DFT-PBEsol predicts that trigonal CrPtSb2(10-10) in P-3m1, trigonal (3.6 Å film) has a work function of 4.8 eV. DFT-PBEsol predicts that zinc-blende InP in F-43m, cubic has a volume per atom of 25 Å^3/atom. Experiment gives it a volume of 25.27 Å³/atom (diffraction). optB88-vdW gives neutral W_Nb in hexagonal WNbS4 in P-6m2, hexagonal (24-atom cell) a DOS within ~0.4 eV of E_F of 0.287 states/eV per atom. DFT-PBEsol gives tetragonal TiHfPb2O6 in I4/m, tetragonal a ρ of 9.503 g/cm^3, a mean distance to the closest neighbouring atom of 2.109 Å, an a-axis lattice constant of 5.642 Å, a lattice parameter c of 8.088 Å and a mean nearest-neighbour (NN) distance of lead for a coordination number of 12 of 2.840 Å. DFT-PBEsol predicts that the (10-11) surface of Sn4As3 in R-3m (7.0 Å film) has a γ_surf of 0.6 J/m^2. DFT-PBE predicts that Zr_Ta (next to 10 Al and 2 Ta) in orthorhombic Al5Ta3 in Pmmm, orthorhombic (under +1.2% of biaxial strain in the (010) plane, 16.7% Zr) has an a-axis lattice constant of 3.909 Å, a cell parameter along the b axis of 4.086 Å, a lattice parameter c of 8.397 Å, a doped-site bond distance d_avg, averaged over the 12 nearest neighbours of 2.902 Å and a lattice volume change on a per-atom basis of 1.203 %. PBE+D3 gives trigonal GaInPAs(11-20) in P3m1, trigonal (6.2 Å film) an EA of 4.3 eV. r²SCAN+D4 predicts that La_Ba in hexagonal Ba3N in P6_3/mcm, hexagonal (1 in 18) (remark: doubtful: it includes the strain energy of another functional's geometry) has a substitutional energy of -0.5 eV. DFT-PBEsol predicts that a neutral Pd-on-Pt antisite in L12 Pd3Pt in Pm-3m (32-atom cell) has a mean radial displacement of the defect's first coordination shell (positive outward) of 0.002 Å and a maximum atomic displacement in the host lattice of 0.002 Å. DFT (r2SCAN) predicts that orthorhombic NiTiSi2(100) in Pmn2_1, orthorhombic (9.5 Å film) has a DOS within ~0.2 eV of E_F of 0.440 states/eV per atom. DFT (LDA) predicts that neutral V_N (next to 1 Al and 3 Ga) in hexagonal Al2GaN3 in P6_3mc, hexagonal (48-atom cell) (remark: doubtful) has a net spin magnetic moment per cell of 0.126 Bohr magnetons and a max. atomic spin moment m_s of 0.017 Bohr magnetons. PBE+D3(BJ) gives neutral V_Sn (next to 1 Ge and 3 Sn) in cubic GeSn7 in P-43m, cubic (32-atom cell, Sn-rich) (remark: doubtful) a formation energy of 1.6 eV. PBE+D3(BJ) gives Sn_In in rhombohedral InF3 in R-3c, rhombohedral (1 in 8) (remark: doubtful: it includes the strain energy of another functional's geometry) a substitutional energy of 1.0 eV. DFT-PBE gives omega-Ti a DOS within ~0.4 eV of E_F of 1.106 states/eV per atom. DFT (LDA) predicts that tetragonal GaLi2PTe in P4/mmm, tetragonal has a DOS within ~0.2 eV of E_F of 0.258 states/eV per atom. PBE+D3(BJ) gives an ultrathin sheet of orthorhombic Sb2Se3 in Pnma, orthorhombic (2 layers) a VBM depth below vacuum of 5.0 eV. When Sb2Se3 (orthorhombic, Pbnm setting, Pnma) is measured, the ionisation energy is 5.13 eV ((100) face, XPS valence band edge and secondary electron cut-off).